Calculated properties

crystal & space group & system & functional & remark & calculated minimum direct band gap [eV] & expt. \\
\hline
hexagonal tin dioxide & P6222 & at 6 GPa & HSEsol & - & 3.475 & SnO2 (P42/mnm) at ambient pressure: band gap 3.6 eV (300 K, optical) \\
HfPtS4 & - & two-dimensional (2D) nanosheet & DFT (PBEsol) & - & 1.090 & - \\
monoclinic ordered Mg0.5Zn0.5O & Cm & +2.4% uniaxial strain along [010] & r2SCAN meta-GGA & - & 2.397 & Mg0.5Zn0.5O (alloy, P63mc): band gap 4.5 eV (film) \\
orthorhombic PbZnHgTe3 & Imm2 & - & HSE06@PBE & - & 1.350 & - \\
trigonal In2GaN3 & P3m1 & - & AM05 & doubtful: the gap is so narrow that the bands may be crossed or inverted & 0.098 & - \\
CaPbTi2O6 & P4mm & - & HSE06 hybrid DFT & - & 3.938 & - \\
monoclinic Ge2SnN4 & P21/m & - & HSE06@PBE & - & 2.522 & - \\
InGaAlP3 & P3m1 & -2.25% uniaxial strain along [1-100] & HSE06@PBE & - & 1.698 & - \\